Simulation summary

Task: estimate the GGA-PBEsol result for orthorhombic RhCo4 (space group Immm).
Answer: a-axis lattice constant 2.536 Å, b 3.487 Å, unit-cell edge length c 12.62 Å, D_calc 10.08 g/cm³, mean nearest-neighbour (NN) spacing 2.418 Å and Co–neighbour distance averaged over the 12 closest atoms 2.499 Å

Task: estimate the r²SCAN result for CaCu5-type LaCu5.
Answer: a-axis lattice constant 5.146 Å and unit-cell edge length c 4.074 Å
When it is measured, a = 5.169 Å (CaCu5 type).

Q: What does GGA-PBEsol give for trigonal ZnSiP2 (zinc silicon phosphide) (space group P3m1)?
A: The a-axis lattice constant is 3.746 Å and the unit-cell edge length c is 6.214 Å.

Q: What does GGA-PBE give for Se(P) in orthorhombic ordered TaAs0.5P0.5 (space group Imm2) (Se doping level: 20%)?
A: The a-axis lattice constant is 3.391 Å, the b is 3.437 Å, the unit-cell edge length c is 11.62 Å, the average nearest-neighbor distance at the 6-coordinate dopant site is 2.620 Å and the change in cell volume per atom is 1.071 %.

Q: What does GGA-PBEsol give for Sc(Al) (site 3 of 3) in trigonal ordered Al0.5Ga0.5N (space group P3m1) (1 out of 12)?
A: The a-axis lattice constant is 3.164 Å, the unit-cell edge length c is 15.32 Å, the average nearest-neighbor distance at the 4-coordinate dopant site is 2.037 Å and the change in cell volume per atom is 1.343 %.

Task: estimate the DFT-LDA result for alpha-tin (space group Fd-3m).
Answer: a-axis lattice constant 6.474 Å, D_calc 5.812 g/cm³, mean nearest-neighbour (NN) spacing 2.803 Å and shortest distance between non-H atoms 2.803 Å
Experimentally, it has a = 6.47 Å (α) and a density of 5769 kg/m³ (α, 293 K).

Q: What does rev-vdW-DF2 give for Cr(Mo) in 2H-molybdenum diselenide (1 out of 8) (remark: doubtful)?
A: The a-axis lattice constant is 3.292 Å, the unit-cell edge length c is 13.00 Å, the average nearest-neighbor distance at the 6-coordinate dopant site is 2.463 Å and the change in cell volume per atom is -0.940 %.

Q: What does r²SCAN give for Ta(Nb) in tetragonal TiNbCuAl5 (space group P4/mmm) (1 out of 4)?
A: The a-axis lattice constant is 3.798 Å, the unit-cell edge length c is 8.559 Å, the average nearest-neighbor distance at the 12-coordinate dopant site is 2.829 Å and the change in cell volume per atom is -0.007 %.

Task: estimate the GGA-PBE result for Sn(Si) (next to 4 Al, 1 Si and 5 W) in tetragonal W2AlSi3 (space group P4mm) (1 out of 12).
Answer: a-axis lattice constant 3.258 Å, unit-cell edge length c 8.190 Å, average nearest-neighbor distance at the 10-coordinate dopant site 2.773 Å and change in cell volume per atom 2.647 %

Q: What does r²SCAN give for Ba(Ca) in tetragonal CaPtSi3 (space group I4mm) (1 out of 5)?
A: The a-axis lattice constant is 4.277 Å, the unit-cell edge length c is 9.859 Å, the average nearest-neighbor distance at the 17-coordinate dopant site is 3.310 Å and the change in cell volume per atom is 2.516 %.

Task: estimate the PBE+D3(BJ) result for trigonal ordered GaSe0.5S0.5 (space group P-3m1).
Answer: a-axis lattice constant 3.693 Å, unit-cell edge length c 15.69 Å, D_calc 4.489 g/cm³, mean nearest-neighbour (NN) spacing 2.418 Å and mean spacing of neighbouring layers 7.847 Å

Task: estimate the GGA-PBE result for Cd(In) (next to 4 As) in orthorhombic In2GaPAs2 (space group Imm2) (1 out of 10).
Answer: a-axis lattice constant 4.180 Å, b 4.202 Å, unit-cell edge length c 18.04 Å, average nearest-neighbor distance at the 4-coordinate dopant site 2.632 Å and change in cell volume per atom -0.689 %

Q: What does r²SCAN give for orthorhombic Ba2BiSbO4Cl2 (space group Amm2)?
A: The a-axis lattice constant is 5.631 Å, the b is 5.888 Å and the unit-cell edge length c is 12.98 Å.

Task: estimate the r²SCAN result for Li(Mg) in trigonal MgCdHgTe3 (space group P3m1) (1 out of 4).
Answer: a-axis lattice constant 4.596 Å, unit-cell edge length c 11.29 Å, average nearest-neighbor distance at the 4-coordinate dopant site 2.737 Å and change in cell volume per atom -1.236 %

Task: estimate the GGA-PBEsol result for B(Ge) (site 1 of 2) in monoclinic GeSi2N4 (space group Pm) (1 out of 4).
Answer: a-axis lattice constant 7.647 Å, b 2.923 Å, unit-cell edge length c 7.702 Å, average nearest-neighbor distance at the 4-coordinate dopant site 1.614 Å and change in cell volume per atom -3.693 %

Q: What does GGA-PBEsol give for trigonal CoNi2Si6 (space group P-3m1)?
A: The a-axis lattice constant is 3.765 Å, the unit-cell edge length c is 9.329 Å, the D_calc is 5.000 g/cm³, the mean nearest-neighbour (NN) spacing is 2.292 Å and the minimum atomic pair distance r_min is 2.269 Å.

Q: What does GGA-PBE give for rock-salt scandium nitride?
A: The a-axis lattice constant is 4.511 Å.
As measured, it has a = 4.498 Å (powder X-ray diffraction).

Task: estimate the PBE+D3(BJ) result for trigonal In3GaSe3S (space group P3m1).
Answer: a-axis lattice constant 3.924 Å and unit-cell edge length c 16.44 Å

Task: estimate the GGA-PBE result for Ge substituting for Ga (next to 2 P and 2 Sb) in Ga3AlPSb3 (space group Cm) (16.7% Ge).
Answer: a-axis lattice constant 14.05 Å, b 4.361 Å, unit-cell edge length c 7.379 Å, average nearest-neighbor distance at the 4-coordinate dopant site 2.662 Å and change in cell volume per atom 0.991 %

Task: estimate the GGA-PBEsol result for Al(Zn) (site 1 of 5) in trigonal ordered Cd0.375Zn0.625S (space group P3m1) (1 out of 15).
Answer: a-axis lattice constant 3.904 Å, unit-cell edge length c 25.96 Å, average nearest-neighbor distance at the 4-coordinate dopant site 2.308 Å and change in cell volume per atom 0.921 %

Task: estimate the GGA-PBEsol result for rhombohedral ordered In0.4Ga0.6P (space group R3m).
Answer: a-axis lattice constant 3.966 Å, unit-cell edge length c 48.81 Å, D_calc 4.448 g/cm³, mean nearest-neighbour (NN) spacing 2.399 Å and minimum atomic pair distance r_min 2.345 Å

Task: estimate the GGA-PBE result for Al substituting for Sc in YScInN3 (space group I4mm) (1 in 5).
Answer: a-axis lattice constant 3.363 Å, unit-cell edge length c 13.95 Å, average nearest-neighbor distance at the 6-coordinate dopant site 2.306 Å and change in cell volume per atom -0.490 %

Q: What does GGA-PBE give for rhombohedral ordered Sn0.25Si0.25Ge0.5 (space group R3m)?
A: The a-axis lattice constant is 4.175 Å and the unit-cell edge length c is 20.50 Å.

Q: What does GGA-PBEsol give for Sn substituting for Sb in CuPt-ordered Ga2AsSb (space group R3m) (1 in 7)?
A: The a-axis lattice constant is 4.158 Å, the unit-cell edge length c is 20.65 Å, the average nearest-neighbor distance at the 4-coordinate dopant site is 2.578 Å and the change in cell volume per atom is -0.089 %.